Calculated properties

Q: What does TPSS give for wurtzite InSb (P63mc) ((0001) in-plane biaxial strain of -2%)?
A: The strain energy is 8.254 meV/atom and the average of the two in-plane principal stresses (tension taken as positive) is -1.803 GPa.

Task: estimate the GGA-PBE result for a sheet of Ga2SeS (remark: doubtful).
Answer: EA 4.18 eV

Q: What does AM05 give for CoNiO2 (P2/m) (+1.6% biaxial strain in the (100) plane)?
A: The largest local spin magnetic moment μ_spin is 2.402 μB.

Task: estimate the LDA (VWN) result for NiPtFeCo (Pmmm) (remark: doubtful).
Answer: average Fermi velocity 3.155 10⁵ m/s

Q: What does DFT-LDA give for AlGa2ScN4 (Cm)?
A: The CBM effective mass is 0.25 m_e.

Task: estimate the GFN1-xTB (tight binding) result for WC-type VN.
Answer: V/N 7.8 Å3/atom
In experiments on VN (Fm-3m), the volume is 8.79 Å³/atom (diffraction).

Q: What does GGA-PBE give for BGaAlP3 (Imm2)?
A: The hole conductivity effective mass (directional harmonic mean) is 0.285 m_e.

Task: estimate the r²SCAN result for anatase TiO2 (I41/amd) (+1.6% biaxial strain in the (100) plane, other dimensions held).
Answer: CBM effective mass 0.66 m_e
In the lab, unstrained TiO2 (anatase, I41/amd) shows an electron mass of 1 m_e (smallest effective mass, slightly oxygen-deficient).

Q: What does PET-OMAD-S+D3(BJ) (machine-learned potential) give for SnGeN2 (Ima2) (+1% (001) biaxial strain, out-of-plane dimension fixed)?
A: The strain energy is 2.330 meV/atom and the average of the two in-plane principal stresses (tension taken as positive) is 2.698 GPa.

Q: What does GGA-PBEsol give for Ta5As6 (P63/mcm)?
A: The V/N is 18.1 Å3/atom.

Q: What does r²SCAN give for cubic perovskite TaSrO3?
A: The V/N is 13.2 Å3/atom.

Q: What does PET-OMat-S+D3(BJ) (machine-learned potential) give for Hg2SeTe (R3m)?
A: The V/N is 32.3 Å3/atom.

Q: What does DFT-LDA give for YScN2 (P4/mmm)?
A: The lowest optical phonon frequency at Γ (imaginary shown as negative) is -143.4 cm-1.

Task: estimate the HSEsol result for HfFe2BaO6 (P4/mmm).
Answer: net spin moment 1.00 μ_B/atom

Task: estimate the GGA-PBE result for Hg4SSeTe2 (Pm).
Answer: V/N 32.8 Å3/atom

Q: What does GGA-PBEsol give for Na3As-type Rb3Sb (-3% axial strain in the [1-100] direction)?
A: The average lateral strain is 0.880 %.